Simulation summary

With r²SCAN, we obtain for the (110) surface of MgLaZnIn (space group F-43m) (10.2 Å film) a computed bandgap of 0.00 eV. Calculations on an IrCu(100) slab (space group P4/nmm) (film thickness 10.8 Å) with r2SCAN+SOC yield a computed bandgap of 0.00 eV. With HSE, we obtain for CeSnS4 (space group P4/mmm) a computed bandgap of 0.00 eV. With HSE, we obtain for a Nb8Fe(010) slab (space group Fmmm) (film thickness 14.5 Å) a computed bandgap of 0.00 eV. With HSE, we obtain for a Ti3NbC2N2(11-20) slab (space group R3m) (film thickness 6.1 Å) a computed bandgap of 0.00 eV. Calculations on Mg6Se4TeS (space group Cm) with SCAN yield a computed bandgap of 2.47 eV. Calculations on a Cd2Zn3S4Se(100) slab (space group Imm2) (film thickness 5.9 Å) with HISS yield a computed bandgap of 3.21 eV. With HSE, we obtain for a Mg2YPd(001) slab (space group Cmcm) (film thickness 12.4 Å) a computed bandgap of 0.00 eV. With GGA-PBEsol, we obtain for the (100) surface of ScPd2Cu (space group I4/mmm) (4.0 Å film) a computed bandgap of 0.00 eV. Calculations on a Zr5Ru4Ni(110) slab (space group P4/mmm) (film thickness 9.1 Å) with HSE yield a computed bandgap of 0.00 eV. Calculations on a 2D sheet of MnS6F2 (space group C2/m) (2-layer) with PBEsol+DMFT (remark: not the ground state) yield a computed bandgap of 2.34 eV. Calculations on a TiMo6(100) slab (space group Fmmm) (film thickness 7.8 Å) with HSEsol yield a computed bandgap of 0.00 eV. Calculations on the (110) surface of Y5Ru4Ni (space group P4/mmm) (4.8 Å film) with HISS yield a computed bandgap of 0.00 eV. With r²SCAN, we obtain for Sc4ZnSeS2 (space group P2/m) a computed bandgap of 0.00 eV. With HSE, we obtain for a Cd2HgS2Se(100) slab (space group Cmc2_1) (film thickness 12.6 Å) a computed bandgap of 1.94 eV. Calculations on the (11-20) surface of Ga3AlN4 (space group R3m) (7.9 Å film) with GGA-PBEsol yield a computed bandgap of 1.69 eV. In experiments on Ga3AlN4 (alloy, P63mc), the band gap is 3.95 eV (film, 106 nm, 300 K, spectroscopic ellipsometry). With HSE, we obtain for an YSi2(10-11) slab (space group P6/mmm) (film thickness 13.1 Å) a computed bandgap of 0.00 eV. In experiments on bulk YSi2 (phase not stated), the band gap is 0 eV (metallic, no gap). Calculations on PtOF2 (space group Pca2_1) with r²SCAN yield a computed bandgap of 1.02 eV. With HSE, we obtain for the (110) surface of ScRu2Bi (space group Fm-3m) (6.8 Å film) a computed bandgap of 0.00 eV. With PBEsol+DMFT, we obtain for a (100)-oriented slab of V2MnPd8 (around 13 Å in thickness, indices relative to the ordered structure's axes, outermost Pd exchanged for Au) a computed bandgap of 0.00 eV. Calculations on a 2D sheet of Pb2ZnO2Cl2 (space group C2/m) (2-layer) with HSE yield a computed bandgap of 3.81 eV. With LDA, we obtain for a sheet of ZnIn2S4 (space group P63mc) (1 layer) a computed bandgap of 0.00 eV. In experiments on ZnIn2S4 (hexagonal layered, P63mc), the band gap is 2.88 eV (few layers, 20 layers, optical absorption). Calculations on a KHI2(100) slab (space group I4/mcm) (film thickness 7.9 Å) with HSE yield a computed bandgap of 5.05 eV. With HSE, we obtain for a Ga5As4Sb(100) slab (space group I-4) (film thickness 4.5 Å) a computed bandgap of 0.00 eV. With HSE, we obtain for Cu2ZnSiTe4 (space group P1) a computed bandgap of 0.99 eV. Experiment gives Cu2ZnSiTe4 (tetragonal, I-42m) a band gap of 1.47 eV. Calculations on an Al3B2As5(100) slab (space group I-4m2) (film thickness 5.6 Å) with HSE yield a computed bandgap of 0.00 eV. With HISS+SOC, we obtain for Cs2CaSe2 (space group Ibam) a computed bandgap of 3.35 eV. With r2SCAN+D4, we obtain for CdSbO2F (space group P2_1/m) a computed bandgap of 2.56 eV. Calculations on LaY3Si4 (space group Cm) with HSE yield a computed bandgap of 0.00 eV. With HSE, we obtain for Mg5Zr4 (space group I4/mmm) a computed bandgap of 0.00 eV. With r²SCAN, we obtain for the (100) surface of ScPd2In7 (space group I4/mmm) (9.0 Å film) a computed bandgap of 0.00 eV. Calculations on a CdSe(100) slab (space group Pmmn) (film thickness 8.6 Å) with HSE yield a computed bandgap of 2.24 eV. Experimentally, bulk CdSe (P63mc) has a band gap of 1.74 eV (300 K).